Within r2SCAN+D4, the (100) surface plane of Cd2ZnS3 in C2 (film 6.0 angstroms in thickness) is found to have an E_vac − E_CBM of 3.87 eV.

Within optB88-vdW, Ag substituting for In in InAu2Bi in P-6m2 (12.5% Ag) is found to have a density of states N(E) averaged over approximately EF ± 0.4 eV of 0.350 states/eV per atom.

The (010) surface plane of In3AsSb2 in Imm2 (film 6.8 angstroms in thickness) was studied in HSE06, where its E_vac − E_CBM equals 4.29 eV.

Within PBEsol, CsRb3Ba4I12 in Pm is found to have a ρ of 4.446 g/cm3, a mean NN distance of 3.466 Å, a unit-cell edge length a of 9.087 Å, a b-axis length of 5.161 Å, a unit cell dimension c of 19.61 Å and a β (conventional cell) of 90.53 °.

Within PBEsol, a S dopant on a N site (S_N) (site 2 of 4) in Zr8CN7 in P-1 (substituted fraction x = 1/14) (remark: doubtful: it includes the strain energy of another functional's geometry) is found to have a substitution energy E_sub of 2.15 eV.

RbRu2Ge2 in Fddd was studied in MACE-MPA-0 (machine-learned potential), where its volume per atom equals 22.5 Å3/atom.

A free-standing 2D crystal of RuPd4AlI2 in I4/mmm (2-layer) was studied in LDA (VWN), where its theoretical electronic band gap equals 0.00 eV.

M'-YTaO4 in P2/c was studied in PBE (remark: doubtful: it includes the strain energy of another functional's geometry), where its ΔEf equals -3.25 eV atom⁻¹. When YTaO4 (P2/c) is measured, the formation enthalpy is -2067 kJ/mol (M' monoclinic, powder, 298 K, oxide melt solution calorimetry with literature oxide enthalpies).

The (001) surface plane of ullmannite-type PdSbS (film 6.3 angstroms in thickness) was studied in PBE, where its mean NN distance equals 2.474 Å, its slab thickness between the outermost nuclei equals 4.607 Å and its closest atom–atom distance equals 2.468 Å.

InGaBAl3P6 in Cm was studied in PET-OMat-S (machine-learned potential), where its ΔEf equals -0.36 eV atom⁻¹.

Li4SiGe3O10 in P1 was studied in HSE06@PBE, where its theoretical electronic band gap equals 5.76 eV.

Within r2SCAN, SrMgAlTaO6 in F-43m is found to have an electron effective mass m* of 0.40 m_0.

A free-standing 2D crystal of In2SeS in R3m (4-layer) was studied in PBE+D3(BJ) (remark: doubtful), where its E_vac − E_CBM equals 5.20 eV.

YGaPb in P-62m was studied in SevenNet-0 (machine-learned potential), where its volume per atom equals 25.1 Å3/atom.

Within r2SCAN, a Cd dopant on an In site (Cd_In) in In2Ga5P7 in Imm2 (substituted fraction x = 1/4) (remark: doubtful: it includes the strain energy of another functional's geometry) is found to have a substitution energy E_sub of 1.10 eV.

The (10-10) surface plane of RhCo in P63/mmc (film 9.0 angstroms in thickness) was studied in vdW-DF2, where its workfunction equals 4.93 eV.

Within PBE, Sn4Sb2BrCl in P2/m is found to have a ρ of 5.486 g/cm3, a mean NN distance of 3.112 Å, a mean nearest-neighbour (NN) distance of chlorine for a coordination number of 6 of 3.237 Å and a mean nearest-neighbour (NN) distance of bromine for a coordination number of 6 of 3.262 Å.

TaNb3Ru4 in Cmmm was studied in PET-MAD-S 1.6 (machine-learned potential) (remark: without LO-TO splitting), where its top zone-centre optical mode equals 251 cm^-1.

A substitutional Ga impurity (Ga_Mg) in face-centered cubic Mg (substituted fraction x = 1/27) was studied in r2SCAN, where its unit-cell edge length a equals 4.461 Å, its ⟨d⟩ from the doped site to its 12 NNs equals 3.109 Å and its relative change in volume per atom equals -1.443 %.

Within LDA, Cs2LiGaHF5 in Cm is found to have a volume per atom of 15.5 Å3/atom.

An Al dopant on a Si site (Al_Si) (next to 2 Ge, 4 Ti and 3 Zr) in ZrTiSiGe in Pm (dopant: Al, 12.5%) was studied in r2SCAN, where its density of states N(E) averaged over approximately EF ± 0.4 eV equals 0.393 states/eV per atom.

Neutral interstitial S (S_i) in TiSnS3Se in P3m1 (24-atom cell, chemical potentials of the pure elements) was studied in PET-OMat-S (machine-learned potential) (remark: doubtful: it includes the strain energy of another functional's geometry), where its formation enthalpy equals 1.85 eV.

Within r2SCAN, CoIrPdNi5Si8 in Pm is found to have a ΔEf of -0.50 eV atom⁻¹.

SiGeC2 in Cm was studied in PBEsol, where its ΔEf equals 0.04 eV atom⁻¹.

A sheet of PbF4 in I4/mmm (2 layers) was studied in PBE+D3(BJ), where its cleavage energy Ecl equals 0.27 J m⁻².

Within HSE06, the (0001) surface plane of alpha-quartz GeO2 in P3121 (film 5.6 angstroms in thickness) is found to have a theoretical electronic band gap of 3.61 eV. When bulk GeO2 (hexagonal, quartz type, P3121) is measured, the band gap is 6.6 eV.

The (110) surface plane of RhPt in P4/mmm (film 5.8 angstroms in thickness) was studied in PBE, where its workfunction equals 5.39 eV.

Within LDA, SnGeSSe in Pmc21 is found to have a bulk modulus K of 42 GPa.

Within PBE, a C dopant on a N site (C_N) in HfZrN2 in P-6m2 (dopant: C, 5.56%) is found to have a density of states N(E) averaged over approximately EF ± 0.4 eV of 0.261 states/eV per atom.

The (100) surface of LaAgOS in P4/nmm (12.3 Å film) was studied in PBE, where its E_vac − E_CBM equals 2.89 eV.

The (11-20) surface of BeGeAs2 in R3m (7.6 Å film) was studied in WC, where its E_vac − E_CBM equals 4.72 eV.

A free-standing 2D crystal of SnTe in R-3m (3-layer) was studied in HSEsol, where its theoretical minimum direct energy gap equals 0.237 eV. Experimentally, SnTe (ferroelectric distorted rock salt, 1 unit cell thick, Fm-3m) has a band gap of 1.5 eV (few layers, film, 0.63 nm, (001) face, 4.7 K, scanning tunneling spectroscopy).